tetragonal Cs2 N4 Ti1 W1 (space group I4̄); MS-PBEl (remark: doubtful); volume 20.8 Å³ per atom
orthorhombic Al2 Co1 Ru2 (space group Imm2); PET-OMat-S (machine-learned potential); volume 13.3 Å³ per atom
MnZrO3 (space group R3c), +0.75% biaxial strain in the (0001) plane; GGA-PBEsol; volume 11.9 Å³ per atom
gamma-TeO₂, under uniaxial strain of -1% in the [001] direction; rVV10 (remark: doubtful: it relaxed to a cell whose proportions differ from the given one's by over 8%); volume 15.5 Å³ per atom; vs expt.: unstrained TeO2 (P212121): volume = 15.23 Å³/atom (diffraction)
cubic Cr1 Ti1 V2 (space group Fm3̄m); HSE; volume 13.3 Å³ per atom
triclinic Al3 Au1 O6 (space group P1̄), at 2 gigapascals; SevenNet-0+D3(BJ) (machine-learned potential); volume 10.1 Å³ per atom
tetragonal Cd1 Hg1 Se4 Zn2 (space group I4̄2m); HSEsol; volume 25.1 Å³ per atom
trigonal Cs1 O8 Sc1 Se2 (space group P3̄m1); r²SCAN; volume 18.9 Å³ per atom
monoclinic Pb5 Sr1 Te6 (space group C2/m); r²SCAN; volume 35.5 Å³ per atom
Co6PtGe4 (space group P3m1), -1.5% biaxial strain in the (0001) plane; PET-OMat-S (machine-learned potential); volume 13.2 Å³ per atom
tetragonal Al5 Pd1 Y1 (space group P4/mmm), under uniaxial strain of -0.5% in the [100] direction; GGA-PBEsol; volume 17.9 Å³ per atom
cubic Ba2 Ir1 O6 Pt1 (space group Fm3̄m); BLYP; volume 14.7 Å³ per atom
monoclinic C₃H₉ClGe (space group P2₁/m), at 4 gigapascals; HSE06+D3; volume 8.7 Å³ per atom
YCo3 (space group R-3m), +2.4% uniaxial strain along [0001]; GGA-PBEsol; volume 14.0 Å³ per atom; vs expt.: unstrained YCo3 (R-3m): volume = 14.77 Å³/atom (diffraction)
monoclinic C3 Sn7 (space group Cm); GGA-PBEsol; volume 23.6 Å³ per atom
monoclinic Al5 Rh2 Ti1 (space group Cm), under uniaxial strain of -1.6% in the [001] direction; r²SCAN; volume 14.7 Å³ per atom